DFT results

According to PET-OMat-S (machine-learned potential), SiGe4C in Cm, no. 8 has a bulk elastic modulus of 62 GPa.
At the GGA-PBE level, Heusler CrFe2Al shows a calculated band-gap energy of 0.00 eV.
At the GGA-PBEsol level, a neutral native arsenic interstitial in ordered In0.5Ga0.5As in P3m1, no. 156 (36-atom cell, from the pure elements) shows a formation enthalpy of 2.07 eV.
At the r²SCAN level, HfMoN2 in P-6m2, no. 187 shows a wavenumber of the lowest-lying optical phonon at the Brillouin zone centre (negative if imaginary) of 97.88 cm^-1.
According to GGA-PBE, a (0 0 1) slab of alpha-PbO2-type tin dioxide (10.6 Å film) has a calculated band-gap energy of 0.48 eV. In experiments on SnO2 (Pbcn), the band gap is 3.74 eV (film, optical transmission).
At the GGA-PBE level, a (001) film of titanium monoselenide (TiSe) (about 9 Å thick, with B for the outermost Se) shows a density of electronic states g(E) within roughly 0.2 eV on either side of the Fermi level of 0.729 states/eV per atom, a spin polarization P close to the Fermi level of -2.48 % and a largest atomic spin magnetic moment of 0.321 μ_B.
At the HSEsol level, a (11-20) slab of Al3PAs2 in P3m1, no. 156 (6.0 Å film) shows a calculated band-gap energy of 0.96 eV.
According to r2SCAN+rVV10, a sheet of WSSe in R3m, no. 160 (2 layers) (remark: doubtful) has an IP of 4.57 eV.
At the GGA-PBE level, a (1 1 0) slab of KInS2 in I-42d, no. 122 (10.1 Å film) (remark: doubtful: it includes the strain energy of another functional's geometry) shows a surface energy γ of 0.36 J/m2.
At the r²SCAN level, ordered GeSe0.5Te0.5 in Cm, no. 8 shows a separation of the closest pair of atoms of 2.607 angstrom.
According to GGA-PBEsol, a (1 1 0) slab of TiNbRu2 in Fm-3m, no. 225 (8.7 Å film) has a density of electronic states g(E) within roughly 0.2 eV on either side of the Fermi level of 0.717 states/eV per atom.
According to GGA-PBEsol, a (10-10) slab of silver chloride (AgCl) in P63mc, no. 186 (14.6 Å film) has a surface energy γ of 0.00 J/m2.
According to r²SCAN, a neutral F vacancy in Rb2IrF6 in P-3m1 (27-atom cell) (remark: doubtful) has a density of electronic states g(E) within roughly 0.4 eV on either side of the Fermi level of 0.242 states/eV per atom and a spin polarization P close to the Fermi level of -21.52 %.
At the r²SCAN level, a tungsten substitutional on vanadium in rutile vanadium dioxide (1 in 8) shows a lattice parameter a of 4.583 angstrom, a cell parameter along the c axis of 2.882 angstrom, a doped-site bond distance d_avg, averaged over the 6 nearest neighbours of 1.921 angstrom and a ΔV/V (per-atom volumes) of 3.366 %.
At the GGA-PBE level, SnGeSb2Te2Se3 in Cm shows a mean interatomic distance between tellurium and its 4 nearest neighbouring atoms of 3.028 angstrom and a mean interatomic distance between selenium and its 4 nearest neighbouring atoms of 2.926 angstrom.
According to GGA-PBE, NiIn4 in Ccce, no. 68 (remark: doubtful: it includes the strain energy of another functional's geometry) has a formation energy from the elements of 0.02 eV/atom.